First-principles data

compound & space group & case & lab value & method & calculated energy gap [eV] \\
\hline
cubic barium dichloride & Fm$\bar{3}$m, no. 225 & - & - & DFT (r2SCAN) & 6.10 \\
Sc$_{2}$AlGaN$_{4}$ & P3m1, no. 156 & 1/1 SL & - & B3PW91 & 4.17 \\
SbAsS$_{2}$I$_{2}$ & Pmc2$_{1}$, no. 26 & 2/2 SL & - & rev-vdW-DF2 & 1.34 \\
Zn4TeSeS2 & Cm & 1 + 1 superlattice & - & WC & 0.81 \\
LaYNi$_{2}$C$_{4}$ & Pmm2, no. 25 & 1/1 SL & - & DFT-PBEsol & 0.00 \\
HfZrCoP & Pm, no. 6 & 1/1 SL & - & DFT-PBE & 0.00 \\
Y2MnNiO6 & P-3m1 & 2 + 2 superlattice & Y2MnNiO6 (P21/c): optical gap 1.68 eV (assuming direct allowed transitions, at an unstated temperature, from a Tauc plot of absorption, on a polycrystal with some impurity phases) & DFT (LDA) & 0.00 \\
Al3PAs2 & Imm2 & - & - & PBE+D3(BJ) & 1.43 \\
Sr2ZrSnO6 & P4/mmm & - & - & DFT (LDA) & 3.24 \\
AlBP$_{2}$ & P3m1, no. 156 & - & - & PBE0@PBE & 1.71 \\
Mg$_{2}$SnGeO$_{6}$ & Cm, no. 8 & 1/1 SL & - & PBE0@PBE & 2.75 \\
cubic perovskite CsCdF3 & Pm-3m & - & - & PBE0@PBE & 6.16 \\